Calculated properties

formula & symmetry & system & functional & remark & E$_f$ [eV atom⁻¹] & expt. \\
\hline
trigonal lithium silver scandium selenide Li$_3$AgSc$_4$Se$_8$ & P$\bar{3}$m1 & - & AM05 & doubtful: it includes the strain energy of another functional's geometry & -1.5 & - \\
monoclinic C$_{26}$H$_{20}$N$_2$O$_4$Se$_4$ & C2/c & - & optB88-vdW & doubtful: it includes the strain energy of another functional's geometry & -0.1 & - \\
Au5Pd & P4/mmm & - & DFT-PBEsol & - & 0.0 & - \\
tetragonal Ba$_2$Ca$_2$SbBiS & I4mm & - & MACE-MPA-0+D3(BJ) (machine-learned potential) & - & -1.4 & - \\
rhombohedral KBa$_2$O$_6$Cl & R$\bar{3}$m & - & DFT-HSE06 & - & -1.2 & - \\
trigonal titanium manganese telluride TiMn$_2$Te$_6$ & P$\bar{3}$m1 & - & rev-vdW-DF2 & - & -0.4 & - \\
monoclinic calcium mercury arsenide Ca$_3$Hg$_2$As$_4$ & C2/m & - & DFT-r2SCAN & - & -0.8 & - \\
C26H10N4Se4 & P-1 & - & r²SCAN+rVV10 & - & 0.2 & - \\
orthorhombic Sc-Ta-In compound ScTa$_2$In$_3$ & Cmmm & - & PET-MAD-S 1.6 (machine-learned potential) & - & 0.0 & - \\
Zr2Pd2InBi & I-42d & - & WC & doubtful: it includes the strain energy of another functional's geometry & -0.7 & - \\
Ga2Al4P3As3 & Cm & - & r²SCAN+D4 & doubtful: it includes the strain energy of another functional's geometry & -0.6 & - \\
orthorhombic Nb-Cu-Al compound NbCu$_2$Al$_6$ & Fmmm & - & DFT-PBEsol & - & -0.2 & - \\
rhombohedral lithium magnesium cobalt nitride Li$_2$MgCoN$_2$ & R3m & - & DFT-r2SCAN & not the ground state; doubtful & -0.5 & - \\
trigonal Rh-Au compound Rh$_2$Au & P$\bar{3}$m1 & - & DFT-PBEsol & - & 0.1 & - \\
tetragonal Zr-Pd-Ag compound ZrPd$_5$Ag$_2$ & I4/mmm & - & DFT-PBEsol & - & -0.5 & - \\
orthorhombic MgNb$_3$Ir$_2$NiIn$_2$ & Amm2 & - & DFT-r2SCAN & - & -0.3 & - \\
hexagonal Cs-Rb-K-Bi compound Cs$_4$RbKBi$_2$ & P$\bar{6}$ & - & DFT-PBEsol & - & -0.4 & - \\
SrMg3PbN4 & P-1, No. 2 & P1 order with 27% unlike pairs & PET-MAD-S 1.6+D3(BJ) (machine-learned potential) & - & -0.6 & - \\
cubic titanium(IV) sulfide (TiS$_2$) & Pa$\bar{3}$ & - & r²SCAN+D3(BJ) & - & -1.3 & TiS2 (P-3m1): formation enthalpy = -407 kJ/mol, or -1.406 eV/atom (powder, thermochemical tables of Kubaschewski et al.) \\
cubic K$_3$SF & Pm$\bar{3}$m & - & SevenNet-l3i5 (machine-learned potential) & - & -1.7 & - \\
monoclinic C$_8$H$_{18}$N$_2$O$_4$ & C2/m & - & r²SCAN+D3(BJ) & - & -0.5 & - \\
Y2AsSb & P-6m2 & - & DFT-HSE06 & doubtful: it includes the strain energy of another functional's geometry & -1.5 & - \\
trigonal VMo$_3$SSe$_7$ & P3m1 & - & DFT-HSE06 & doubtful: it includes the strain energy of another functional's geometry & -0.8 & - \\
monoclinic Ge$_3$Sn$_4$ & C2/m & - & DFT-r2SCAN & - & 0.3 & - \\
triclinic C$_{20}$H$_8$I$_2$Mn$_2$O$_8$S$_2$ & P$\bar{1}$ & - & rVV10 & - & -0.4 & - \\
ZrPdGe2 & P4/nmm & - & MACE-MPA-0 (machine-learned potential) & - & -0.6 & - \\
orthorhombic AlGaNAs & Pmm2 & Pmm2 ordering, 22% unlike pairs & DFT-HSE06 & doubtful: it includes the strain energy of another functional's geometry & -0.4 & - \\
monoclinic Zn$_3$Si$_2$GeP$_6$ & C2 & - & DFT-PBEsol & - & -0.2 & - \\
tetragonal Pb$_3$SiO$_5$ & I4/mcm & - & rSCAN & doubtful: it includes the strain energy of another functional's geometry & -1.9 & - \\
monoclinic Sr$_2$Ag$_2$SeTeF$_2$ & Cm & - & rev-vdW-DF2 & doubtful: it includes the strain energy of another functional's geometry & -2.0 & - \\
monoclinic HfH$_2$S$_2$ & C2/m & - & HSE06+D3(BJ) & doubtful: it includes the strain energy of another functional's geometry & -1.1 & - \\
monoclinic Y-In-Al compound Y$_3$In$_4$Al$_2$ & C2/m & - & r²SCAN+SOC & - & -0.6 & - \\